Simulation summary

At the PET-MAD-S 1.6 (machine-learned potential) level, BeCd3S2Se2 (space group #160) shows a volume of 24 Å³/atom.
According to hybrid DFT (HSE06), Ag2S2Te2TiZn (space group #42) has a volume of 26 Å³/atom.
In the lab, unstrained BaO2 (I4/mmm) shows a volume of 16.52 Å³/atom (diffraction). According to hybrid DFT (HSE06), tetragonal barium peroxide (space group #139) (-1.5% uniaxial strain along [110]) has a volume of 16 Å³/atom.
At the r²SCAN+D3(BJ) level, C5Ti2W3 (space group #38) shows a volume of 10 Å³/atom.
According to hybrid DFT (HSE06), BaCdGa3 (space group F222) has a volume of 24 Å³/atom.
According to r²SCAN+SOC, Ag2V3 (space group #69) has a volume of 15 Å³/atom.
At the WC level, AuBaMg2Si (space group #107) shows a volume of 24 Å³/atom.
According to hybrid DFT (HSE06), CaTi2Ir2 (space group I4/mmm) has a volume of 19 Å³/atom.
According to PET-OMat-S (machine-learned potential), Ni5V (space group #12) (+1.5% uniaxial strain along [001]) has a volume of 11 Å³/atom.
According to DFT-LDA, Hf3BN2 (space group Immm) (-2.25% biaxial strain in the (001) plane) has a volume of 11 Å³/atom.
At the N12 level, ScInS2 (space group P63/mmc) (-1.5% biaxial strain in the (0001) plane) shows a volume of 21 Å³/atom.
According to DFT (r2SCAN), YTi2Fe3 (space group P4/mmm) has a volume of 14 Å³/atom.
At the hybrid DFT (HSE06) level, Al3BP3Sb (space group #38) shows a volume of 20 Å³/atom.
According to r²SCAN+D3(BJ)-ATM, Cd3ZnSeTe3 (space group R3m) (-0.75% biaxial strain in the (10-10) plane) has a volume of 31 Å³/atom.
According to HSE06+D3, trifluorosilane (space group #36) has a volume of 16 Å³/atom.
According to DFT-LDA, Ag2HfZn (space group #225) has a volume of 16 Å³/atom.